{"compound": "dicopper tin trisulfide", "space_group": "Cc", "method": "BEEF-vdW", "remark": "without LO-TO splitting", "highest Γ-point phonon frequency [1/cm]": 327}
{"compound": "pyrope (Mg3Al2Si3O12)", "lab value": "C44 90 GPa (pyrope, garnet, single crystal, 298 K)", "method": "LAK", "elastic tensor component C33 [GPa]": 300, "elastic tensor component C44 [GPa]": 89.3, "elastic tensor component C66 [GPa]": 89.3}
{"compound": "titanium(IV) bromide", "space_group": "Pa-3", "lab value": "volume 35.67 Å³/atom (diffraction)", "method": "SCAN", "volume per atom [Å3/atom]": 36.5}
{"compound": "TmZn", "space_group": "Pm-3m", "lab value": "shear modulus 38.1 GPa (single crystal, 300 K, Hill average of measured single-crystal elastic constants), Young's modulus 97 GPa (single crystal, 300 K, Hill average of measured single-crystal elastic constants), Poisson's ratio 0.27 (single crystal, 300 K, Hill average of measured single-crystal elastic constants), C11 103.03 GPa (300 K), C12 55.23 GPa (300 K)", "method": "B3LYP", "G_iso [GPa]": 37.4, "polycrystalline elastic modulus E [GPa]": 94.1, "isotropic Poisson's ratio": 0.258, "elastic tensor component C11 [GPa]": 98.2, "elastic tensor component C12 [GPa]": 48.1, "elastic tensor component C13 [GPa]": 48.1}